CaZn2As2 (space group P-3m1), 6 GPa | r2SCAN | calculated lowest direct band-gap energy E_dir: 1.069 eV
Ca2NCl (calcium nitride chloride) (space group R-3m), lattice parameters set to Sr2NCl values | PBEsol | calculated lowest direct band-gap energy E_dir: 2.174 eV
InAlN2 (space group R-3m), -1% biaxial strain in the (0001) plane | PBEsol | calculated lowest direct band-gap energy E_dir: 2.381 eV [expt.: Al0.5In0.5N (alloy, wurtzite, P63mc): optical gap 2.56 eV (film, sputtered on sapphire, degenerate n-type 10^20-10^21 cm-3, Burstein-Moss shifted)]
CaCN2 (space group R-3m), at 2 GPa | HSE06@PBE | calculated lowest direct band-gap energy E_dir: 5.715 eV
Föppl-structure lithium peroxide | HSEsol | calculated lowest direct band-gap energy E_dir: 4.355 eV [expt.: optical gap 3.0 eV (powder, 295 K, UV/Vis diffuse reflectance)]
Li2O (lithium oxide) (space group Fm-3m) | HSE06@PBE | calculated lowest direct band-gap energy E_dir: 7.152 eV
GaBAsSb (space group R3m), biaxial ε∥ = +2.4%, (0001) plane | HSE06@PBE | calculated lowest direct band-gap energy E_dir: 1.132 eV
half-Heusler TiPtGe (space group F-43m), 12 GPa | GW (G0W0@PBEsol) | calculated lowest direct band-gap energy E_dir: 2.413 eV
RbBr (rubidium bromide) (space group Fm-3m), lattice parameters set to KBr values | PBEsol | calculated lowest direct band-gap energy E_dir: 4.582 eV [expt.: unstrained RbBr (rock salt, Fm-3m): band gap 7.2 eV (mostly low-temperature values)]
fluorite cadmium fluoride, biaxial ε∥ = +0.8%, (001) plane | r2SCAN | calculated lowest direct band-gap energy E_dir: 4.194 eV [expt.: unstrained CdF2 (Fm-3m): smallest direct gap 8.7 eV]
LiZnF3 (space group Pm-3m) | HSE06@PBE | calculated lowest direct band-gap energy E_dir: 7.638 eV
CsCl (cesium chloride) (space group F-43m) | PBE | calculated lowest direct band-gap energy E_dir: 4.558 eV [expt.: CsCl (Pm-3m): band gap 8.1 eV]
CaBe2As2 (space group P-3m1) | PBEsol | calculated lowest direct band-gap energy E_dir: 1.319 eV
InF3 (indium fluoride) (space group R-3c) | GLLB-SC | calculated lowest direct band-gap energy E_dir: 7.867 eV [expt.: band gap 8.2 eV]
InSb (indium antimonide) (space group F-43m), lattice parameters set to GaSb values | r2SCANh | calculated lowest direct band-gap energy E_dir: 1.891 eV [expt.: unstrained InSb (cubic, F-43m): band gap 0.18 eV (300 K)]
scheelite-type NaO4Re | PBE | calculated lowest direct band-gap energy E_dir: 3.589 eV
Cs2NaYCl6 (cesium sodium yttrium chloride) (space group Fm-3m) | PBEsol | calculated lowest direct band-gap energy E_dir: 5.044 eV
wurtzite aluminum nitride (space group P63mc), -0.75% axial strain in the [11-20] direction | PBE | calculated lowest direct band-gap energy E_dir: 4.236 eV [expt.: unstrained AlN (P63mc): band gap 6.1 eV (direct)]
GaAl2P2As (space group P3m1), biaxial ε∥ = +3%, (0001) plane | GLLB-SC | calculated lowest direct band-gap energy E_dir: 1.888 eV
In2AlP3 (space group P3m1) | PBE0 | calculated lowest direct band-gap energy E_dir: 2.698 eV
dolomite-type SrB2SnO6 | HSE06@PBE | calculated lowest direct band-gap energy E_dir: 6.193 eV
KH (potassium hydride) (space group Fm-3m) | revPBE+D3(BJ) | calculated lowest direct band-gap energy E_dir: 3.684 eV
cubic diamond (carbon), biaxial ε∥ = -1%, (001) plane | PBE+D3(BJ) | calculated lowest direct band-gap energy E_dir: 5.582 eV [expt.: unstrained C (diamond, Fd-3m): smallest direct gap 7.4 eV (300 K)]
AlPO4 (aluminum phosphate) (space group I-4), 12 GPa | HSE06@PBE | calculated lowest direct band-gap energy E_dir: 8.640 eV
layered LiRhO2 | PBEsol | calculated lowest direct band-gap energy E_dir: 1.413 eV
BaSb2O6 (space group P-31m), on the lattice of SrSb2O6 | PBE0@PBE | calculated lowest direct band-gap energy E_dir: 5.612 eV
zinc-blende CdSe (space group F-43m), at 4 GPa | PBEsol | calculated lowest direct band-gap energy E_dir: 0.608 eV [expt.: CdSe (zincblende, F-43m) at ambient pressure: band gap 1.7 eV (300 K)]
antifluorite Li2Se (space group Fm-3m), +1.6% uniaxial strain along [001], other dimensions held | PBE | calculated lowest direct band-gap energy E_dir: 3.280 eV
In2AlP2As (space group I-4m2) | PBEsol | calculated lowest direct band-gap energy E_dir: 0.856 eV
MgGeN2 (magnesium germanium nitride) (space group R-3m) | PBEsol | calculated lowest direct band-gap energy E_dir: 2.816 eV [expt.: MgGeN2 (Pna21): band gap 4.28 eV (film, optical transmittance)]
TiSiC2 (space group P3m1), +2.25% uniaxial deformation along [11-20], cell otherwise fixed | r2SCAN (remark: doubtful: the k-points may have missed a band edge, or a crossing of bands) | calculated lowest direct band-gap energy E_dir: 1.296 eV
zinc-blende indium phosphide (space group F-43m), biaxial ε∥ = -2%, (110) plane | PBE0@PBE | calculated lowest direct band-gap energy E_dir: 2.011 eV [expt.: unstrained InP (F-43m): band gap 1.41 eV (direct)]